Calculated properties

With hybrid DFT (HSE06), we obtain for thorium oxysulfide (ThOS) (P4/nmm) a calculated energy gap of 2.00 eV. Measurements on ThOS (P4/nmm) find a band gap of 2.22 eV (single crystal, single-crystal optical absorption).

With r2SCAN+rVV10, we obtain for CsNbMoTcS3 (P21/m) a calculated energy gap of 0.00 eV.